Simulation summary

InGaZnO4 [P2/m], Ga on Zn's site next to a vacancy of In, an ordered alloy by HSE (remark: Ga_Zn–v_In(0) can rearrange into a lower defect; Ga_Zn–v_In can rearrange into a lower defect) → metastable trap level E<sub>t</sub> − E<sub>v</sub> (0/-1) 0.73 eV, metastable trap depth E<sub>c</sub> − E<sub>t</sub> (0/-1) 2.25 eV
LaTaO4 [Cmc21], self-trapped hole by r²SCAN (remark: The perfect crystal gains by a distortion that a defect or a carrier set off in another calculation, so it is probably unstable at 0 K, and these numbers are for the undistorted form) → stabilisation energy of the self-trapped state 0.67 eV, energy level above the valence band maximum 2.09 eV, lattice deformation energy 1.42 eV, hopping barrier 0.14 eV
Zr4CN [I41md], (110) surface, ending in 2 Zr over CN by r²SCAN → surface formation energy 2.45 J m-2
orthorhombic LiTaO<sub>3</sub> (lithium tantalate) [Pnma], W<sub>Ta</sub> center by r²SCAN with HSE06 band edges → number of unpaired spins in charge state +1 0.00, number of unpaired spins in charge state 0 1, number of unpaired spins in charge state -1 2
orthorhombic CsSmMnSe<sub>3</sub>(0 1 0) slab [Cmcm], Cs-terminated, with 2 Se beneath by r²SCAN+rVV10 (remark: 4f levels left out) → calculated band gap at the surface 2.02 eV
triclinic Bi<sub>4</sub>Ta<sub>2</sub>O<sub>11</sub> [P-1], V<sub>Bi</sub> center, Wyckoff 2i, x = 0.26, y = 0.37, z = 0.02, growth conditions giving the defect its lowest formation energy by r²SCAN with HSE06 band edges → formation energy in the -3 charge state with the Fermi level at the valence band maximum 6.69 eV
monoclinic CaBiCuS<sub>3</sub>(1 0 -1) slab [P2<sub>1</sub>/m], Ca-terminated, with S beneath by r²SCAN → surface formation energy 0.52 J m-2
Ba2P2TeO9 [P-1], Ba on Te's site by HSE → trap level E<sub>t</sub> − E<sub>v</sub> (-1/-2) 1.63 eV, trap depth E<sub>c</sub> − E<sub>t</sub> (-1/-2) 3.53 eV
3C-silicon carbide [F-43m], (Al<sub>Si</sub>–C<sub>Si</sub>) defect complex by HSE (remark: shallow levels aren't counted) → highest stable charge state 1 e, lowest charge at which the defect is stable -1 e
FeOCl-type titanium nitride iodide, O<sub>I</sub> center, in equilibrium with the host's decomposition products by r²SCAN+rVV10 with HSE06 band edges → formation energy with the Fermi level at midgap 1.24 eV
rhombohedral ZrNb<sub>3</sub>O<sub>6</sub>(11-20) slab [R-3], O-terminated, with O, NbO and NbO beneath, from the bulk band edges by HSE → CBM depth below vacuum 3.62 eV
monoclinic SrV<sub>2</sub>O<sub>6</sub> (strontium metavanadate) [C2/c], (1 0 0) facet, terminated by half a layer of O, with O, V, half a layer of O and Sr beneath by r²SCAN → height of occupied surface states above the valence-band maximum (VBM) 0.52 eV, direction-averaged surface stress (tensile positive) -0.1 N/m
cubic zirconium tungstate [P2<sub>1</sub>3], V<sub>O</sub> center, under growth conditions most conducive to the defect, on the 4a site at (0.48, 0.48, 0.48) by r²SCAN with HSE06 band edges (remark: further charges may be stable) → formation energy in the +2 charge state with the Fermi level at the valence band maximum -5.35 eV, formation energy in the +1 charge state with the Fermi level at the valence band maximum -2.04 eV, formation energy in the 0 charge state with the Fermi level at the valence band maximum 2.57 eV
LuCu2O4 [I41/a], (211) surface, ending in LuO2 over Cu3O2, from the bulk band edges by r²SCAN → valence band maximum below the vacuum level 5.24 eV
tetragonal Tb<sub>2</sub>FeGa<sub>8</sub>(1 0 1) slab [P4/mmm], Ga-terminated, with Ga and Tb beneath by r²SCAN → WF 4.09 eV
bixbyite indium oxide [Ia-3], (Zn<sub>In</sub>–Zn<sub>In</sub>) defect complex by PBE0 (remark: the host may rearrange around Zn_In–Zn_In(+1); the host may rearrange around Zn_In(+1)) → association energy (> 0 is attractive) for Zn<sub>In</sub><sup>0</sup> + Zn<sub>In</sub><sup>+1</sup> → (Zn<sub>In</sub>-Zn<sub>In</sub>)<sup>+1</sup> 1.46 eV
Heusler Pd<sub>2</sub>ZrIn, V<sub>In</sub><sup>0</sup> center, at the In-rich extreme by r²SCAN (remark: ends as Pd on In's site beside a vacancy of Pd) → unrelaxed defect formation energy 2.81 eV, change in total magnetization 0.0 Bohr magnetons
monoclinic ScAl<sub>7</sub>N<sub>8</sub> [Cm], Si<sub>Al</sub> center, 4b site (0.25, 0.25, 0.5), under growth conditions most favorable to the defect by r²SCAN with HSE06 band edges (remark: further charges may be stable) → formation energy with the Fermi level at midgap -0.55 eV
double perovskite Ba<sub>2</sub>NiMoO<sub>6</sub>, V<sub>O</sub><sup>0</sup> center, at the O-rich extreme by r²SCAN+U → defect formation enthalpy ΔH<sub>f</sub> 4.77 eV
CuPt-ordered In<sub>2</sub>AsP, O<sub>P</sub> center by r²SCAN+rVV10 with HSE06 band edges → trap level E<sub>t</sub> − E<sub>v</sub> (+1/0) 0.79 eV, trap depth E<sub>c</sub> − E<sub>t</sub> (+1/0) 0.04 eV
CuMg9O10 [C2/m], (113) surface, ending in CuMg9O10 over CuMg9O10 by r²SCAN → direction-averaged surface stress (tensile positive) 4.5 N/m
monoclinic C<sub>10</sub>H<sub>8</sub>Cl<sub>2</sub>N<sub>2</sub>OPb(1 0 1) slab [C2], H-terminated, with H and HCl beneath, from the bulk band edges by HSE → valence band maximum below the vacuum level 6.15 eV
tetragonal CdZn<sub>3</sub>Se<sub>4</sub>(0 0 1) slab [P-4m2], terminated by half a layer of Zn, with Se, Zn, Se and Zn beneath, from the bulk band edges by HSE → CBM depth below vacuum 3.87 eV
Pb9O4Br10 [P4/n], (001) surface, ending in Br (out of 5 Br) over half a plane of Br, 4 Br (out of 5 Br) and 4 Pb, from the bulk band edges by HSE → CBM depth below vacuum 3.66 eV
orthorhombic Ga<sub>2</sub>Al<sub>2</sub>As<sub>2</sub>O<sub>9</sub> [Pbam], Se<sub>As</sub> center by HSE → trap level E<sub>t</sub> − E<sub>v</sub> (+1/-1) 3.03 eV, trap depth E<sub>c</sub> − E<sub>t</sub> (+1/-1) 1.97 eV, trap level E<sub>t</sub> − E<sub>v</sub> (-1/-3) 3.71 eV, trap depth E<sub>c</sub> − E<sub>t</sub> (-1/-3) 1.29 eV
AgOF [P-1], (11-1) surface, ending in AgOF over AgOF by r²SCAN → surface formation energy 0.24 J m-2
tetragonal TlPrMo<sub>2</sub>O<sub>8</sub>(1 1 2) slab [P4/nnc], O-terminated, with O beneath, from the bulk band edges by r²SCAN (remark: 4f levels left out) → valence band maximum below the vacuum level 7.22 eV
tetragonal DyCrO<sub>4</sub> (dysprosium chromate) [I4<sub>1</sub>/amd], (1 0 1) facet, Dy-terminated, with O beneath by r²SCAN (remark: 4f moments left out) → μ<sub>loc</sub> (topmost Cr atoms) 0.83 Bohr magnetons
Ba2LaNbO6 [C2/m], Nb vacancy by HSE → trap level E<sub>t</sub> − E<sub>v</sub> (-3/-5) 2.38 eV, trap depth E<sub>c</sub> − E<sub>t</sub> (-3/-5) 2.21 eV
cubic Li<sub>3</sub>AlN<sub>2</sub> (lithium aluminum nitride) [Ia-3], N<sub>i</sub> center, optimal growth conditions for forming the defect by r²SCAN with HSE06 band edges → formation energy in the +3 charge state with the Fermi level at the valence band maximum 2.45 eV, formation energy in the +2 charge state with the Fermi level at the valence band maximum 2.06 eV, formation energy in the +1 charge state with the Fermi level at the valence band maximum 2.69 eV, formation energy in the 0 charge state with the Fermi level at the valence band maximum 4.28 eV, formation energy in the -1 charge state with the Fermi level at the valence band maximum 7.07 eV, formation energy in the -2 charge state with the Fermi level at the valence band maximum 12.09 eV
MnP-type RhSb by r²SCAN → atomic volume 18.6 Å^3/atom; vs expt.: volume 18.26 Å³/atom (diffraction)
alpha-silver gallium oxide [R-3m], V<sub>O</sub> center, in equilibrium with the host's decomposition products by r²SCAN with HSE06 band edges (remark: further charges may be stable) → formation energy with the Fermi level at midgap 2.84 eV